Computed values

HISS predicts that VO2 in C2/m has a largest spin moment on one atom of 0.883 μB. BEEF-vdW predicts that Ir$_{3}$Co$_{2}$ in Cmmm, #65 has a density of states within about 0.2 eV of the Fermi level of 1.114 states/eV per atom, a spin polarisation near the Fermi level of -6.52 % and a largest spin moment on one atom of 1.715 μB. r²SCAN gives LuIrAl in P$\bar{6}$2m, #189 a lowest optical phonon at the zone centre (negative if imaginary) of 76.91 cm⁻¹. r2SCAN+rVV10 predicts that Ni4CoAl5 in P4/mmm has a volume of 11.6 Å³ per atom. PET-OMat-S (machine-learned potential) gives AlAu$_{5}$P in P4/mmm, #123 a shear modulus (Hill average) of 12.30 GPa, a Young's modulus (Hill average) of 35.61 GPa, an elastic constant C11 of 142.7 GPa, an elastic constant C12 of 95.68 GPa, an elastic constant C13 of 107.9 GPa and an elastic constant C33 of 118.3 GPa. r²SCAN gives PbMgSn$_{2}$Se$_{4}$ in Cmmm, #65 a volume of 26.1 Å³ per atom. GGA-PBEsol predicts that W$_{2}$Nb$_{2}$C$_{3}$ in C2/m, #12 has a volume of 11.8 Å³ per atom. HSE12s predicts that gadolinium vanadate in P4/nbm, #125 has a largest spin moment on one atom of 6.975 μB. GGA-PBEsol gives IrCu$_{4}$Al$_{5}$ in P4/mmm, #123 a density of states within about 0.2 eV of the Fermi level of 0.295 states/eV per atom. LDA predicts that Rb$_{2}$HfCl$_{4}$Br$_{2}$ in C2/m, #12 (remark: doubtful) has a mean electron mass of 1.00 electron masses. MS0 gives CaCd$_{3}$Se$_{2}$Te$_{2}$ in P3m1, #156 a mean electron mass of 0.15 electron masses. SCAN gives post-perovskite magnesium metasilicate a median energy of the optical transitions of 14.44 eV. HSE gives NaGaGeO$_{4}$ in I$\bar{4}$, #82 a theoretical band gap of 5.16 eV. DSH predicts that C6H3Cl3 in C2/c has a theoretical smallest direct gap of 6.718 eV. r2SCAN+D3(BJ)-ATM gives GeSiO$_{4}$ in I4$_{1}$md, #109 a theoretical smallest direct gap of 4.017 eV. GGA-PBEsol predicts that BaCu$_{4}$P$_{2}$ in R$\bar{3}$m, #166 (-1% biaxial strain in the (0001) plane) has a volume of 15.9 Å³ per atom. TASK predicts that TaPt2S2Se4 in P3m1 (on the lattice of TaSn2S2Se4) has a density of states within about 0.2 eV of the Fermi level of 0.244 states/eV per atom. PET-OMat-S (machine-learned potential) predicts that IrPt$_{4}$Ag$_{3}$ in P3m1, #156 (+1.5% biaxial strain in the (0001) plane, other dimensions held) has an energy relative to the unstrained cell of 8.975 meV/atom and a mean in-plane stress, positive in tension of 5.570 GPa. GGA-PBEsol gives La2TiGeO7 in Cmc21 (+1.5% shear strain between [001] and [100]) (remark: doubtful) a hole mass (harmonic mean over directions) of 3.069 m_e. In experiments on SrCuSeF (P4/nmm), the optical gap is 2.8 eV (at an unstated temperature, by optical transmission, on a film). RS-DDH predicts that SrCuSeF in P4/nmm has a theoretical band gap of 2.61 eV. PBEsol+DMFT predicts that MnFe$_{2}$PdCo$_{2}$ in P4mm, #99 has a largest lasting moment of a d shell in the paramagnet of 3.754 μB and a largest instantaneous moment of a d shell of 3.873 μB. In experiments on TeBiCl (polar hexagonal layered, P63mc), the band gap is 0.7 eV (optical spectroscopy). r2SCAN-L gives TeBiCl in P3m1 a theoretical smallest direct gap of 1.628 eV. PBEsol+SOC gives Pu$_{4}$SeS$_{3}$ in Pm$\bar{3}$m, #221 (+2.4% biaxial strain in the (001) plane, other dimensions held) a net moment of 2.52 μB per atom. PET-OMAD-S (machine-learned potential) predicts that CdSn$_{4}$Se$_{5}$ in I4/m, #87 has a volume of 25.5 Å³ per atom. PET-OMat-S (machine-learned potential) predicts that Lu3NiGa2Ge3 in P-62m has a shear modulus (Hill average) of 46.58 GPa, a Young's modulus (Hill average) of 116.2 GPa, an elastic constant C11 of 129.9 GPa, an elastic constant C12 of 40.37 GPa, an elastic constant C13 of 50.01 GPa and an elastic constant C33 of 151.2 GPa. r²SCAN gives Mo$_{2}$IrCo$_{5}$ in Amm2, #38 (+1.5% shear strain between [010] and [100]) a net moment of 0.47 μB per atom. r²SCAN gives BaSn$_{2}$Te$_{3}$ in P$\bar{3}$m1, #164 (+2.4% uniaxial strain along [0001]) a theoretical band gap of 0.86 eV. r²SCAN predicts that NaUSe$_{4}$ in R$\bar{3}$m, #166 has a lowest optical phonon at the zone centre (negative if imaginary) of 47.31 cm⁻¹. LDA gives InAlN$_{2}$ in P$\bar{3}$m1, #164 a mean electron mass of 0.21 electron masses. mBEEF gives CoCu$_{2}$ in P$\bar{3}$m1, #164 a volume of 11.3 Å³ per atom. r2SCAN+rVV10 gives VMoPd$_{8}$ in P4/m, #83 an energy of formation of -0.15 eV per atom. B3PW91 gives Ir$_{4}$As$_{4}$Te$_{3}$Se in R3, #146 a theoretical smallest direct gap of 2.509 eV.